First-principles data

| Crystal | Symmetry | System | Theory | Remark | Result | experiment |
|---|---|---|---|---|---|---|
| AlZrSc2C | #123 | - | GGA-PBEsol | - | formation energy -0.63 eV/atom | - |
| TiTa2C2 | Immm | - | optB88-vdW | - | volume 12.8 Å³/atom | - |
| VGeP | #107 | - | r²SCAN | - | density 6.384 g/cm³; mean distance to the nearest neighbour 2.498 Å; lattice constant a 3.165 Å; lattice constant c 8.028 Å; mean distance from the P site to its 10 nearest neighbours 2.617 Å | - |
| K2SeO3 | P-3m1 | - | r²SCAN | - | static dielectric constant 10.8 | - |
| ZrTiGe | #46 | on the lattice of TiNbGe | optB86b-vdW | - | computed band gap 0.00 eV | - |
| ordered Hf0.5Zr0.5Si | #38 | - | LDA | - | formation energy -0.97 eV/atom | - |
| pyrite-type SiN2 | - | -2% uniaxial strain along [111] | GGA-PBEsol | - | volume 7.2 Å³/atom | - |
| ZnFe2Ti3 | #123 | at 5 GPa | r²SCAN | - | lattice constant a 2.939 Å; lattice constant c 9.122 Å; density 6.756 g/cm³; mean distance to the nearest neighbour 2.549 Å; shortest distance from Ti to its first shell of neighbours 2.522 Å; longest distance from Ti to its first shell of neighbours 2.939 Å | - |
| Rb3SbTe3 | #160 | - | LDA | - | formation energy -0.74 eV/atom | - |
| ReTaS3Se | #156 | - | HISS+SOC | - | computed band gap 0.00 eV | - |
| IrCr2 | #63 | - | r2SCAN+rVV10+SOC | - | computed band gap 0.00 eV | - |
| TaSnTiS6 | #156 | - | optPBE-vdW | - | volume 21.5 Å³/atom | - |
| ordered CdSe0.25Te0.75 | #65 | - | r²SCAN | - | volume 26.9 Å³/atom | - |
| Sn2CGe | #42 | - | GGA-PBEsol | without LO-TO splitting | highest zone-center phonon 681 cm-1 | - |
| UAg3O4 | #139 | - | LDA+U | - | largest spin moment on one atom 1.089 μB | - |
| θ-TaN | #187 | +1.5% biaxial strain in the (10-10) plane, other dimensions held | r²SCAN | - | lowest optical phonon at the zone centre (negative if imaginary) 492.6 cm⁻¹ | - |
| Zr2CaBaO6 | #44 | - | HLE16 | - | mean electronic relative permittivity 4.390; long-wavelength refractive index (mean over directions) 2.095 | - |
| Hf2PbSrS4O2 | #44 | - | GGA-PBEsol | - | hole mass (harmonic mean over directions) 0.661 m_e; shear modulus (Hill average) 35.05 GPa; Young's modulus (Hill average) 91.66 GPa; highest zone-centre vibration of the computed cell 727.0 cm⁻¹; Poisson's ratio (Hill average) 0.307; longitudinal speed of sound in a polycrystal 4.343 km/s | - |
| CdInPS | R3m | -2.4% uniaxial strain along [0001] | GGA-PBEsol | - | computed smallest direct gap 0.748 eV | - |
| Rh2HfSc2 | #164 | - | MACE-MPA-0 (machine-learned potential) | - | formation energy -0.75 eV/atom | - |
| cubic Laves phase Ir2Y | - | - | GGA-PBEsol | - | formation energy -0.78 eV/atom | formation enthalpy = -178 kJ/mol (give or take 0.029, by direct-synthesis calorimetry) |
| SrPt2Zn3 | P6/mmm | +1.12% shear strain between [11-20] and [1-100] | GGA-PBEsol | without LO-TO splitting | highest zone-center phonon 226 cm-1 | - |
| CoMo3 | Immm | +0.5% uniaxial strain along [001] | PBEsol+DMFT | - | largest lasting moment of a d shell in the paramagnet 0.871 μB; largest instantaneous moment of a d shell 1.762 μB; mass enhancement of the quasiparticles 1.983 | - |
| WC-type ZrTe | - | +1.5% uniaxial strain along [11-20] | GGA-PBEsol | - | density of states within about 0.2 eV of the Fermi level 0.154 states/eV per atom; mean Fermi velocity 2.666 10⁵ m/s; energy relative to the unstrained cell 1.543 meV/atom; uniaxial stress, positive in tension 1.376 GPa | - |